First-principles data

PBE+U run on Na₂Li₆MnO₆ in P6₃cm, no. 185 finished: magnetic moment = 0.00 μB per atom
rev-vdW-DF2 run on VSeTe in P-3m1, no. 164 finished: magnetic moment = 0.29 μB per atom
DFT-r2SCAN run on CoPd in C2/m finished: magnetic moment = 1.17 μB per atom; vs experimental value: CoPd (Fm-3m): saturation moment per atom = 1.16 μB (extrapolated to 0 K and infinite field, magnetic induction)
LAK run on Fe₂Pd₃Ag₃ in P4mm, no. 99 finished: magnetic moment = 0.96 μB per atom
DFT-PBEsol run on Co₅Pt₂Cu in P3m1, no. 156 finished: magnetic moment = 1.11 μB per atom
SCAN run on cubic perovskite SRO (remark: doubtful) finished: magnetic moment = 0.41 μB per atom; vs experimental value: SrRuO3 (Pnma): net moment = 0.324 μB/atom (roughly, extrapolated to 0 K, by SQUID magnetometry, on a single crystal)
DFT-r2SCAN run on Cs₂TlFeF₆ in Fm-3m, no. 225 finished: magnetic moment = 0.50 μB per atom
PBE+U run on MgFe₃O₂F₆ in P2₁/c, no. 14 finished: magnetic moment = 0.00 μB per atom
DFT-PBE run on LaMnSi2 in Cmcm, +3.6% biaxial strain in the (100) plane, other dimensions held finished: magnetic moment = 0.49 μB per atom; vs experimental value: LaMnSi2 (Cmcm): net moment = 0.45 μB/atom (extrapolated to infinite field, at 4.2 K, by magnetic measurements, on a polycrystal)
rev-vdW-DF2 run on MgP₂TiTe₆ in C2, no. 5 (remark: not the ground state) finished: magnetic moment = 0.05 μB per atom
DFT-PBE run on MoFe2Al in I4/mmm, -4.5% biaxial strain in the (001) plane, other dimensions held finished: magnetic moment = 0.00 μB per atom
PBE+U run on Gd₂Co₉C₆ in P6/mmm, no. 191 finished: magnetic moment = 0.81 μB per atom